Computed values

According to DFT (r2SCAN), Fe6AlGe (space group P4/mmm) has a net spin moment of 1.84 μB per atom.
At the DFT (r2SCAN) level, Mg$_8$Ni$_{12}$Ge$_4$C (space group R3m) (no spin) shows an atomic volume of 13.3 Å3/atom.
According to a calculation of Ce³⁺'s light (r²SCAN+U ΔSCF and a learned potential's force constants), gamma-calcium orthosilicate (space group Pnma) (site: Ca1) has a Ce³⁺ emission bandwidth at 300 K (each of the two bands) of 302 meV.
At the DFT (r2SCAN) level, the (011) surface of β-Al2TiO5 (space group Cmcm) shows an ionisation energy of 7.19 eV.
At the DFT (r2SCAN) level, Ba$_2$O (space group Pa-3) shows a density of 5.80 g/cm3, an E$_{hull}$ (compound itself excluded from the hull) of 421 meV per atom and an E$_{coh}$ of 3.74 eV/atom.
According to r²SCAN+rVV10, CsTaSe3 (space group P63mc) has an E$_f$ of -1.17 eV/atom.
At the DFT (r2SCAN) level, UCo$_3$B$_2$ (space group P6/mmm) shows a density of 11.35 g/cm3, an E$_{hull}$ (compound itself excluded from the hull) of -47 meV per atom, an E$_{coh}$ of 5.69 eV/atom and an electronic density of states at the Fermi level N(E$_F$) of 0.40 per eV per atom.
According to DFT (r2SCAN), YCrTeO$_6$ (space group P-31c) has a modulus of elasticity in shear of 80 GPa and a Young modulus of 205 GPa.
At the hybrid DFT (HSE06) level, CaPb2MgTe2O12 (space group P-3) shows a calculated bandgap energy of 3.13 eV.
At the DFT (r2SCAN) level, half-Heusler ScPtSb (space group F-43m) shows a calculated minimum direct energy gap of 1.07 eV and a calculated band gap including spin-orbit coupling of 0.59 eV.
At the r²SCAN+rVV10 level, Cu$_2$PtGa (space group P4/mmm) shows a modulus of elasticity in shear of 54 GPa and a Young modulus of 148 GPa.
According to DFT (r2SCAN), Y$_5$SiS$_4$ (space group I4/m) has a density of 4.53 g/cm3, an E$_{hull}$ (compound itself excluded from the hull) of 0 meV per atom, an E$_{coh}$ of 5.76 eV/atom and an electronic density of states at the Fermi level N(E$_F$) of 0.34 per eV per atom.